Computed values

Formula; Space group; Case; Theory; Remark; Result; expt.
WReSe3Te; -; sheet; GGA-PBE; doubtful; WF 4.34 eV; -
Ag-Cu-Al compound AgCu2Al; R3m, no. 160; -; SCAN; -; average DOS within approximately ±0.2 eV of the Fermi level 0.261 states/eV per atom; -
fcc Sn; -; -; rev-vdW-DF2; -; "average DOS within approximately ±0.2 eV of the Fermi level 0.551 states/eV per atom; average vF 14.22 10⁵ m/s; Voigt–Reuss–Hill shear modulus 5.38 GPa; Young's modulus E in the Hill approximation 15.50 GPa; C11 44.29 GPa; C12 42.67 GPa"; "Sn (body-centred tetragonal, I41/amd): shear modulus 19 GPa; Sn (β, I41/amd): Young's modulus 50 GPa (298 K)"
HfSiC2; R3m, no. 160; -; GGA-PBEsol; -; "theoretical density 7.380 g/cm³; ⟨dNN⟩ 1.963 angstrom; cell parameter a 3.281 angstrom; average of the 4 shortest interatomic distances from the Hf site 2.123 angstrom"; -
Sr3CrTaO7 (strontium chromium tantalum oxide); I4mm, no. 107; -; PBE+U; -; formation energy from the elements -3.17 eV/atom; -
ZrGeSiO6; P2, no. 3; -; GGA-PBEsol; -; formation energy from the elements -2.58 eV/atom; -
stannite Cu2MnSnS4; I-42m, no. 121; (001) plane strained biaxially by +0.75%; GGA-PBEsol; -; cell volume per atom 19.7 Å3/atom; -
Sn3Ge4Se4Te3; R3m, no. 160; -; SevenNet-0 (machine-learned potential); -; min. optical phonon freq. at Γ (imag. as negative) 18.43 cm⁻¹; -
TaTi2VO8; Pmmm; on the lattice of TaTi2NbO8; r²SCAN; -; net magnetic moment μ 0.16 μB/atom; -
HfTi3Si4 (hafnium titanium silicide); Pm, no. 6; -; GGA-PBE; -; formation energy from the elements -0.77 eV/atom; -
CuPt-ordered InGaSb2; -; -1% [0001] uniaxial strain; GGA-PBE; -; mean lateral strain ε_lat 0.222 %; -
SnSb2Te4; -; 2D sheet, uniaxial strain εyy = +6%, y in-plane and ⊥ shortest lattice vector; PBE0@PBE; -; electron affinity χ 4.39 eV; -
Mo-Ag compound MoAg; P4/mmm, no. 123; (001) plane strained biaxially by -1.2%; AM05; doubtful; strain-induced change in total energy 5.561 meV per atom; -
Ti4Cr2CN; P-3m1, no. 164; -; PET-OMat-S (machine-learned potential); -; "C44 27.82 GPa; VRH Poisson's ratio 0.438; longitudinal acoustic velocity (polycrystalline average) 6.344 km s⁻¹; shear sound speed (polycrystalline) 2.115 km s⁻¹; Debye characteristic temperature from elastic data 306.6 K"; -
LiLu4GaS8 (lithium lutetium gallium sulfide); F-43m, no. 216; -; LAK; -; electron band mass 0.34 m₀; -
TaGe (tantalum germanide); F-43m, no. 216; under an applied pressure of 4 GPa; GGA-PBEsol; -; "average DOS within approximately ±0.2 eV of the Fermi level 0.783 states/eV per atom; average vF 3.989 10⁵ m/s"; -
cubic SrZrO3; -; -; revPBE; -; electron band mass 0.52 m₀; -
BiInS2Te; Imm2, no. 44; -; PET-OMat-S (machine-learned potential); without LO-TO splitting; highest phonon wavenumber at q = 0 (without LO–TO splitting) 299 cm⁻¹; -
Li6S2HI; C2, no. 5; biaxially strained by +3% in the (001) plane, cell otherwise fixed; GGA-PBEsol; -; "⟨dNN⟩ 2.256 angstrom; min. H–1NN distance 1.892 angstrom; maximum distance from H to its first-shell neighbors 1.911 angstrom"; -
MgSnN2 (magnesium tin nitride); P3m1, no. 156; under an applied pressure of 10 GPa; GGA-PBEsol; without LO-TO splitting; highest phonon wavenumber at q = 0 (without LO–TO splitting) 695 cm⁻¹; -
WVO4 (tungsten vanadium oxide); Cmmm, no. 65; -; MACE-MPA-0 (machine-learned potential); doubtful: it relaxed to a cell whose proportions differ from the given one's by over 8%; "Voigt–Reuss–Hill shear modulus 75.20 GPa; Young's modulus E in the Hill approximation 198.8 GPa; VRH Poisson's ratio 0.322; longitudinal acoustic velocity (polycrystalline average) 6.324 km s⁻¹; shear sound speed (polycrystalline) 3.241 km s⁻¹; Debye characteristic temperature from elastic data 478.1 K"; -
YSc2N3; C2/m; -0.5% biaxial strain in the (100) plane; GGA-PBE; -; "strain-induced change in total energy 0.980 meV per atom; average in-plane stress (tensile positive) -2.189 GPa"; -
γ-TiFeH2; Cmmm, no. 65; (001) plane strained biaxially by -2.4%; GGA-PBE; -; cell volume per atom 7.3 Å3/atom; unstrained TiFeH2 (P2/m): volume 7.78 Å³/atom (diffraction)
YNbO4 (yttrium niobium oxide); P-4m2, no. 115; under an applied pressure of 16 GPa; GW (G0W0@LDA); -; theoretical VBM–CBM gap 2.85 eV; YNbO4 (monoclinic fergusonite, C2/c) at ambient pressure: band gap 4.55 eV (powder, UV-vis diffuse reflectance)
Ba6In5N (barium indium nitride); R-3c, no. 167; (11-20) plane strained biaxially by -2.4%; GGA-PBE; -; "strain-induced change in total energy 6.136 meV per atom; average in-plane stress (tensile positive) -1.069 GPa"; -
Mo-Pb compound MoPb2; P6_422, no. 181; -0.75% [1-100] uniaxial strain; GGA-PBEsol; -; theoretical VBM–CBM gap 0.00 eV; -
Y2TaNbO8 (yttrium tantalum niobium oxide); C2, no. 5; +0.75% [001] uniaxial strain; GGA-PBEsol; -; electron band mass 3.48 m₀; -
Ta-Cu compound TaCu; Pm-3m, no. 221; -; GGA-PBE; -; cell volume per atom 15.2 Å3/atom; -
GeSSe; P3m1; -; r2SCAN+D3(BJ); -; min. optical phonon freq. at Γ (imag. as negative) 151.7 cm⁻¹; -
NaAgGeS3; P2_1, no. 4; -; GGA-PBE; -; cell volume per atom 24.5 Å3/atom; -
rock-salt VN; Fm-3m, no. 225; -; PET-OMat-S (machine-learned potential); without LO-TO splitting; highest phonon wavenumber at q = 0 (without LO–TO splitting) 350 cm⁻¹; -
Si-XII; -; -; GGA-PBE; -; bulk modulus 80 GPa; bulk modulus 108 GPa (Si-XII (r8), pressure derivative fixed at 5, compression)